DFT results

With MEAM (force field), we obtain for Fe4Co3Ni in #229 (+2% uniaxial strain parallel to [111]) a strain energy E_s of 4.890 meV/atom and an applied uniaxial stress (σ > 0 for tension) of 6.567 GPa.
With CHGNet 0.3.0 (machine-learned potential), we obtain for Zr3Mn8Si in P3m1 (+2.4% uniaxial strain along [0001], other dimensions held) a strain energy E_s of 5.852 meV/atom and an applied uniaxial stress (σ > 0 for tension) of 5.464 GPa.
With PET-MAD-S 1.6 (machine-learned potential), we obtain for NaCl-type strontium sulphide a volume per atom of 27.7 Å3/atom. Experiment gives SrS (Fm-3m) a volume of 27.14 Å³/atom (diffraction).
With PBE, we obtain for ordered WGe0.25Si1.75 in #6 (+0.8% (001) biaxial strain) an a of 4.611 Å, a lattice parameter b of 4.627 Å, a lattice parameter c of 7.920 Å, a density of 9.873 g/cm^3, a mean nearest-neighbour distance of 2.611 Å and a d_min(Ge–first shell) of 2.653 Å.
With PET-OMat-S (machine-learned potential), we obtain for Ta2NbC3 in C2/m (C2/m order) a Hill-averaged shear modulus G_H of 173.5 GPa, a Young's modulus (Voigt–Reuss–Hill average) of 437.8 GPa, an ω_max(Γ) of the simulation cell of 654.3 cm^-1, a relative energy vs. Immm ordering of -0.650 meV/atom, a Poisson's ratio ν_H in the Hill approximation of 0.261 and a polycrystalline P-wave velocity of 6.685 km s⁻¹.
With LDA, we obtain for Cd2ZnSeTe2 in #44 (+3% biaxial strain in (100), no Poisson relaxation) (remark: doubtful: the gap is so narrow that the bands may be inverted) an electron effective mass of 0.04 m0.
Calculations on chalcopyrite CuBS2 with PET-OMat-S+D3(BJ) (machine-learned potential) yield a volume per atom of 13.7 Å3/atom.
Calculations on ordered In0.5Ga0.5As in #156 (+1.5% biaxial strain in (11-20), no Poisson relaxation) with PBEsol yield a lowest zone-centre optic mode frequency (negative when imaginary) of 47.10 cm^-1.